Calculated properties

When ZnGa$_4$P$_4$S (space group R3m) (biaxial ε$_∥$ = +1.5%, (11$\bar{2}$0) plane) is calculated with DFT-PBEsol, the theoretical smallest direct gap is 1.328 eV.
We ran MACE-MPA-0 (machine-learned potential) on Lu$_3$As$_2$Bi (space group P$\bar{3}$m1) and found that its lowest optical phonon at the zone centre (negative if imaginary) is 65.09 cm⁻¹.
When ReB2-type RuB2 (space group P63/mmc) (-1% uniaxial strain along [0001]) is calculated with DFT-PBEsol, the lowest optical phonon at the zone centre (negative if imaginary) is 181.3 cm⁻¹.
When LiAgGa2Te4 (space group I-4) (+2.4% uniaxial strain along [110]) is calculated with r²SCAN+D4, the energy relative to the unstrained cell is 2.099 meV/atom and the uniaxial stress, positive in tension is 0.926 GPa.
We ran PET-OMAD-S (machine-learned potential) on Hf2RhAu (space group P4/mmm) (remark: doubtful: it relaxed to a cell whose proportions differ from the given one's by over 8%; without LO-TO splitting) and found that its top optical phonon is 139 cm⁻¹.
When TiO2 (space group Pca21) (on the lattice of HfO2) is calculated with HSE06+BSE, the binding energy of the lowest direct exciton is 0.376 eV and the refractive index at 589 nm with excitons is 2.668. When TiO2 (P42/mnm) is measured, the exciton binding is 0.004 eV (by wavelength-modulated optical absorption, on a single crystal). When unstrained TiO2 (phase not stated) is measured, the refractive index is 2.7 (in the visible).
We ran SevenNet-0+D3(BJ) (machine-learned potential) on Sc$_2$AlInO$_6$ (space group P2$_1$/c) and found that its bulk modulus is 176 GPa.
We ran rSCAN on LuMgNO (space group P4/mmm) (biaxial ε$_∥$ = +1%, (110) plane) and found that its volume is 12 Å³ per atom.
We ran DFT-HSE06 on In$_5$N$_2$PSbAs (space group Cm) and found that its density of states within about 0.4 eV of the Fermi level is 0.054 states/eV per atom and its energy of mixing from In5N2PAs2 and In5N2PSb2 in the Cm structure is 0.271 meV/atom.
We ran DFT-HSE06 on CrSbF$_6$ (space group R$\bar{3}$) (shear strain of +1.5% between the [1$\bar{1}$00] and [0001] directions) (remark: doubtful: the k-points may have missed a band edge, or a crossing of bands) and found that its theoretical band gap is 4.4 eV.
We ran DFT-PBEsol on Zn$_2$Mg$_2$SeTe$_3$ (space group R3m) and found that its static permittivity is 10.
When BeZnGe2N4 (space group I-4) (at 1.5 GPa) is calculated with DFT-PBEsol (remark: without LO-TO splitting), the top optical phonon is 753 cm⁻¹.